Calculated properties

When the Cd$_{2}$Hg$_{2}$ZnTe$_{5}$(11$\bar{2}$0) surface [R3m, #160] (t$_{film}$ = 9.3 Å) is calculated with LDA, the electron affinity is 4.28 eV.
When Zn$_{\mathrm{In}}$ (site 2 of 3) in In$_{3}$Al$_{2}$P$_{4}$As [Cm, #8] (1 of 9 replaced) is calculated with PET-OMat-S (machine-learned potential), the substitution energy is 0.22 eV.
When HgS (P3221) is measured, the formation enthalpy is -58.2 kJ/mol (α (cinnabar), 298 K). When alpha-HgS is calculated with GGA-PBEsol (remark: doubtful), the formation energy is -0.21 eV/atom.
Experiment gives SiO2 (quartz, P3121) a mean surface energy of 0.78 J/m² (powder). When the (0001) face of quartz (SiO$_{2}$) [P3$_{1}$21, #152] (t$_{film}$ = 12.7 Å) is calculated with GGA-PBE (remark: doubtful: it includes the strain energy of another functional's geometry), the surface energy is 2.29 J/m2.
When bulk AgCl (Fm-3m) is measured, the smallest direct gap is 5.15 eV (single crystal, direct transition at zone centre). When the rock-salt AgCl(110) surface (t$_{film}$ = 9.6 Å) is calculated with PW91, the calculated smallest direct gap is 0.944 eV.
When a neutral In-on-P antisite in zinc-blende InP [F-43m] (32-atom cell) is calculated with GGA-PBE, the mean outward shift of the defect site's first shell of neighbours is 0.174 Å and the largest shift of a host atom is 0.174 Å.
When Fe$_{\mathrm{Ni}}$ in PtNiTe$_{2}$ [R3m, #160] (14.3% Fe doping, +1% biaxial strain in the (0001) plane) is calculated with rev-vdW-DF2, the density of states within about 0.4 eV of the Fermi level is 0.577 states/eV per atom, the spin polarisation near the Fermi level is -8.87 %, the net spin moment of the cell is 2.445 μB and the largest spin moment on one atom is 2.342 μB.
When the MgS(10$\bar{1}$0) surface [P6$_{3}$mc, #186] (t$_{film}$ = 10.5 Å) is calculated with r²SCAN, the ionization potential is 4.48 eV.
When the alpha-PbF$_{2}$(001) surface [Pnma, #62] (t$_{film}$ = 11.7 Å) is calculated with AM05, the ionization potential is 6.31 eV.
Experimentally, GaP (F-43m) has a volume of 20.24 Å³/atom (diffraction). We ran GGA-PBE on wurtzite GaP and found that its volume is 20.9 Å³/atom.
We ran HSEsol on CaPbTi$_{2}$O$_{5}$S [Amm2, #38] and found that its calculated band gap is 2.87 eV.
We ran r²SCAN on As$_{\mathrm{O}}$ (site 2 of 4) in monoclinic AlNbO$_{4}$ [C2/m, #12] (1 of 32 replaced) and found that its calculated widest gap near the Fermi level is 1.632 eV.